Computed values

[r²SCAN] RuPtAl2 [P4/mmm], P4/mmm ordering, 67% unlike pairs: cell parameter a = 4.181 Å, cell length c = 3.112 Å, ρ_calc = 10.69 g cm⁻³, average nearest-neighbor distance = 2.606 Å
[HSE06] Be2PN3 [Cmc21]: cell parameter a = 8.403 Å, unit-cell edge length b = 4.857 Å, cell length c = 4.545 Å, ρ_calc = 3.259 g cm⁻³, average nearest-neighbor distance = 1.653 Å; vs observed: a = 8.461, b = 4.878, c = 4.569 Å (powder X-ray diffraction, on the paper's own axes)
[r²SCAN] Li2TiN2 [P-3m1]: cell parameter a = 3.065 Å, cell length c = 5.373 Å, ρ_calc = 3.411 g cm⁻³, average nearest-neighbor distance = 1.991 Å
[r2SCAN+D3(BJ)] Se [C2/c], (001) biaxial strain, ε = +1%: cell parameter a = 20.51 Å, unit-cell edge length b = 10.38 Å, cell length c = 9.101 Å, ρ_calc = 4.404 g cm⁻³, average nearest-neighbor distance = 2.348 Å, distance from selenium to the closest atom in its first coordination shell = 2.338 Å; vs observed: unstrained Se (α, blue, hexagonal, P3121): density = 4.79 g/cm³ (293 K)
[r²SCAN] Ta2WB6 [R-3m], +2% uniaxial strain along [11-20]: cell parameter a = 5.322 Å, cell length c = 9.935 Å, ρ_calc = 12.35 g cm⁻³, average nearest-neighbor distance = 1.969 Å, distance from tungsten to the closest atom in its first coordination shell = 2.421 Å, longest W–X distance (X = first-shell neighbor) = 2.442 Å
[r²SCAN] HfTiMo2Si4 [Pmm2], external pressure of 1.5 GPa: cell parameter a = 3.172 Å, unit-cell edge length b = 7.886 Å, cell length c = 4.869 Å, ρ_calc = 7.235 g cm⁻³, average nearest-neighbor distance = 2.579 Å, distance from hafnium to the closest atom in its first coordination shell = 2.683 Å
[r2SCAN+D3(BJ)] HfSn2S4Se2 [P-3m1]: cell parameter a = 3.699 Å, cell length c = 18.09 Å, ρ_calc = 5.440 g cm⁻³, average nearest-neighbor distance = 2.593 Å
[r²SCAN] Hf2TiWNi2Si6 [Cm]: cell parameter a = 7.373 Å, unit-cell edge length b = 7.247 Å, cell length c = 6.886 Å, ρ_calc = 8.191 g cm⁻³, average nearest-neighbor distance = 2.490 Å, lattice angle β of the conventional cell = 105.5 degrees
[r2SCAN+D3(BJ)] TiNbSe [P4/nmm]: cell parameter a = 3.349 Å, cell length c = 9.750 Å, ρ_calc = 6.676 g cm⁻³, average nearest-neighbor distance = 2.644 Å
[r²SCAN] La3LuBiSb3 [Amm2]: cell parameter a = 4.580 Å, unit-cell edge length b = 12.95 Å, cell length c = 9.146 Å, ρ_calc = 7.141 g cm⁻³, average nearest-neighbor distance = 3.188 Å, distance from bismuth to the closest atom in its first coordination shell = 3.181 Å
[r²SCAN] InAl5As3Sb3 [P3m1]: cell parameter a = 4.245 Å, cell length c = 20.82 Å, ρ_calc = 4.292 g cm⁻³, average nearest-neighbor distance = 2.553 Å
[r²SCAN] CsK2TlCl4 [P2/m], (010) biaxial strain, ε = +1.5%: cell parameter a = 8.036 Å, unit-cell edge length b = 4.508 Å, cell length c = 8.163 Å, ρ_calc = 3.312 g cm⁻³, average nearest-neighbor distance = 3.203 Å, distance from potassium to the closest atom in its first coordination shell = 3.120 Å